First-principles data

We ran DFT-LDA on the (10-10) facet of VMoN<sub>2</sub> (space group P-3m1) (9.7 Å thick) and found that its surface energy is 2.75 J/m^2. When LaNi<sub>2</sub>P<sub>2</sub> (space group I4/mmm) is calculated with PET-OMat-S (machine-learned potential), the V/N is 15.6 Å³ per atom. As measured, it has a volume of 15.47 Å³/atom (diffraction). When the (100) facet of PtNi<sub>6</sub> (space group C2/m) (10.0 Å thick) is calculated with GGA-PBE, the work function is 4.22 eV. When HfGeZrTiO<sub>8</sub> (space group P2) is calculated with GGA-PBE, the theoretical density is 5.587 g cm⁻³, the average nearest-neighbor distance is 1.946 Å, the lattice constant a is 5.477 Å, the unit cell dimension b is 5.494 Å, the c is 5.790 Å and the β (conventional cell) is 117.9 °. We ran optB86b-vdW on the (100) facet of TiMo (space group Cmmm) (6.3 Å thick) and found that its mean density of states in a window of roughly ±0.2 eV centred on E<sub>F</sub> is 1.544 states/eV per atom. When a sheet of Sc2Sb2Se3STe2 is calculated with GGA-PBE, the heat of formation is -0.86 eV/atom. When the (100) surface of La2Sb (space group I4/mmm) (7.0 Å film) is calculated with revPBE (remark: doubtful: it includes the strain energy of another functional's geometry), the surface energy is 0.78 J/m^2. When Fe<sub>Ni</sub><sup>×</sup> in Co<sub>3</sub>NiFe<sub>4</sub> (space group Im-3m) (supercell of 32 atoms) is calculated with GGA-PBE, the avg. 1NN radial relaxation around the defect (+ outward, − inward) is -0.014 Å and the largest displacement of a host atom is 0.020 Å. When Cu substituting for Zn in MgZnO2 (space group P4/mmm) (under -1.5% of biaxial strain in the (001) plane, 1 in 8) is calculated with revPBE, the calculated widest band gap in the vicinity of the Fermi level is 0.653 eV and the calculated energy gap between occupied and unoccupied states is 0.139 eV. Measurements on Mg0.5Zn0.5O (alloy) find a band gap of 4.5 eV (film, metastable solid solution). When the (11-20) facet of 2H-AlP (9.7 Å thick) is calculated with MACE-MPA-0 (machine-learned potential), the surface energy is 0.79 J/m^2. When In<sub>Si</sub> in Co<sub>3</sub>NiSi<sub>8</sub> (space group Pm-3m) (1/16 substitution) is calculated with GGA-PBE, the lattice constant a is 5.432 Å, the average distance from the dopant site to its 4 nearest neighbors is 2.470 Å and the ΔV/V (per-atom volumes) is 3.589 %. When the (110) facet of cubic AlAs (10.0 Å thick) is calculated with PBE+D3, the ionization potential (IP) is 5.23 eV. As measured, AlAs (F-43m) has an ionisation energy of 6 eV. When the (001) facet of FeSi-type CrSi (11.4 Å thick) is calculated with GGA-PBEsol (remark: doubtful), the average nearest-neighbor distance is 2.298 Å, the film thickness t from the outermost nuclear positions is 9.967 Å and the minimum atomic pair distance r<sub>min</sub> is 2.202 Å. When Au<sub>Ag</sub> (site 1 of 2) in Ag (space group R-3m) (16.7% Au substitution) is calculated with SCAN, the mean density of states in a window of roughly ±0.4 eV centred on E<sub>F</sub> is 0.261 states/eV per atom. We ran PET-OMat-S (machine-learned potential) on V<sub>Al</sub><sup>×</sup> (4-fold site) in Ga<sub>2</sub>Al<sub>2</sub>GeO<sub>8</sub> (space group Cm) (26-atom simulation cell, with respect to the elemental phases) and found that its E<sub>form</sub> is 11.89 eV. We ran GGA-PBEsol on the (001) facet of rocksalt PbSe (space group Fm-3m) (15.3 Å thick) and found that its average nearest-neighbor distance is 2.933 Å, its film thickness t from the outermost nuclear positions is 12.08 Å and its minimum atomic pair distance r<sub>min</sub> is 2.883 Å. We ran GGA-PBE on InBTeF<sub>4</sub> (space group F-43m) and found that its heat of formation is -1.94 eV/atom. When ordered ZnTe<sub>0.75</sub>S<sub>0.25</sub> (space group P-43m) is calculated with GGA-PBE, the V/N is 27.0 Å³ per atom. When ZrN (space group P6<sub>3</sub>/mmc) is calculated with r²SCAN, the mean density of states in a window of roughly ±0.4 eV centred on E<sub>F</sub> is 0.258 states/eV per atom. When the (010) facet of Ge<sub>2</sub>SiN<sub>4</sub> (space group P2<sub>1</sub>/m) (6.0 Å thick) is calculated with GGA-PBEsol, the surface energy is 2.28 J/m^2. When the (010) facet of β-PtI<sub>2</sub> (space group P2<sub>1</sub>/c) (8.5 Å thick) is calculated with GGA-PBEsol, the ionization potential (IP) is 5.54 eV. When Al2AsSb (space group P3m1) is calculated with rev-vdW-DF2, the average electron effective mass is 0.11 mₑ. When diamond cubic Si (space group Fd-3m) is calculated with MACE-MPA-0 (machine-learned potential), the G<sub>VRH</sub> is 49.13 GPa, the VRH Young's modulus is 123.9 GPa, the c<sub>11</sub> is 127.3 GPa, the c<sub>12</sub> is 65.88 GPa, the c<sub>44</sub> is 67.29 GPa and the Poisson's ratio from the Hill-averaged bulk and shear moduli is 0.261. Experiment gives it a shear modulus of 68.1 GPa (isotropic-solid value), a Young's modulus of 163 GPa, a C11 of 165.77 GPa (diamond structure, 298 K), a C12 of 63.9 GPa (diamond, single crystal, pure), a C44 of 79.6 GPa (diamond, single crystal, pure) and a Poisson's ratio of 0.28 (cubic). We ran r²SCAN on HfVS<sub>4</sub> (space group P2/m) and found that its mean density of states in a window of roughly ±0.4 eV centred on E<sub>F</sub> is 0.390 states/eV per atom, its spin polarization ratio near the Fermi energy is 84.87 % and its largest on-site spin moment is 1.234 Bohr magnetons. We ran GGA-PBEsol on Zr<sub>Ta</sub> (next to 3 C) in Ta<sub>4</sub>CN (space group P-3m1) (1/16 substitution) and found that its substitution energy is -0.03 eV. When the (11-20) facet of RuCoCu<sub>2</sub> (space group P3m1) (5.1 Å thick) is calculated with GGA-PBEsol, the calculated E<sub>g</sub> is 0.00 eV. When a sheet of InGaSSe (space group R3m) (3 layers) is calculated with PBE+D3(BJ), the cleavage energy is 0.33 J/m^2. When the (11-20) facet of ordered ZnSe<sub>0.5</sub>Te<sub>0.5</sub> (space group P3m1) (4.2 Å thick) is calculated with r²SCAN, the electron affinity (EA) is 2.84 eV. When CdZn2O3 (space group Cmc21) is calculated with DFT-LDA, the calculated widest band gap in the vicinity of the Fermi level is 0.318 eV and the calculated energy gap between occupied and unoccupied states is 0.318 eV. We ran rev-vdW-DF2 on v<sub>Fe</sub><sup>×</sup> in FeVTe<sub>4</sub> (space group P-6m2) (supercell of 24 atoms) and found that its mean density of states in a window of roughly ±0.4 eV centred on E<sub>F</sub> is 0.715 states/eV per atom, its spin polarization ratio near the Fermi energy is -22.12 %, its total spin moment m<sub>s</sub> of the cell is 4.08 Bohr magnetons and its largest on-site spin moment is 0.803 Bohr magnetons. When GeSiC (space group Imm2) is calculated with GGA-PBEsol, the lattice constant a is 3.373 Å, the unit cell dimension b is 3.428 Å, the c is 14.76 Å, the theoretical density is 4.387 g cm⁻³, the average nearest-neighbor distance is 2.044 Å and the minimum atomic pair distance r<sub>min</sub> is 1.966 Å. When the (111) surface of bcc Fe (space group Im-3m) (4.8 Å film) is calculated with RPBE (remark: doubtful: it includes the strain energy of another functional's geometry), the surface energy is 2.54 J/m^2. Experimentally, Fe (δ, Im-3m) has a mean surface energy of 2.08 J/m² (solid at melting point).